Calculated properties

Q: What does DFT (PBEsol) give for NaPF6 (Fm-3m) (+1.5% biaxial strain in the (001) plane)?
A: The average volume per atom is 15.5 Å³ per atom.
In experiments on unstrained NaPF6 (Fm-3m), the volume is 13.79 Å³/atom (diffraction).

Q: What does DFT (PBEsol) give for GaAlP2 (P-4m2) (+1% biaxial strain in the (001) plane)?
A: The vt (polycrystal) is 3.897 km s⁻¹ and the Debye temperature from elastic constants is 471.1 K.

Q: What does DFT (PBEsol) give for wurtzite ZnS (ε_biax = -1% in the (11-20) plane)?
A: The compression modulus is 84 GPa.
Experiment gives unstrained ZnS (P63mc) a bulk modulus of 76 GPa (single crystal).

Q: What does rigid-ion Morse (force field) give for rhombohedral Mg1 O2 Zn1 (R3m, no. 160) (ε_biax = +1.5% in the (0001) plane)?
A: The lowest optical phonon frequency at Γ (imaginary shown as negative) is 119.8 cm⁻¹.

Task: estimate the DFT-LDA result for VFeSb (F-43m) (at 8 GPa).
Answer: average volume per atom 14.7 Å³ per atom

Task: estimate the DFT (PBEsol) result for cubic antiperovskite K3AuO (ε_biax = -0.5% in the (001) plane) (remark: doubtful).
Answer: orientationally averaged effective hole mass (harmonic average) 1.918 m0

Q: What does PET-OMat-S+D3(BJ) (machine-learned potential) give for rock-salt NaF (-3% [110] uniaxial strain)?
A: The E(ε) − E(0) is 2.836 meV/atom and the axial stress under uniaxial loading (tensile positive) is -2.486 GPa.

Task: estimate the DFT-LDA result for cubic Cu1 Mg1 Pd1 Sn1 (F-43m, no. 216).
Answer: C44 66.29 GPa and Poisson's ratio (Hill) 0.380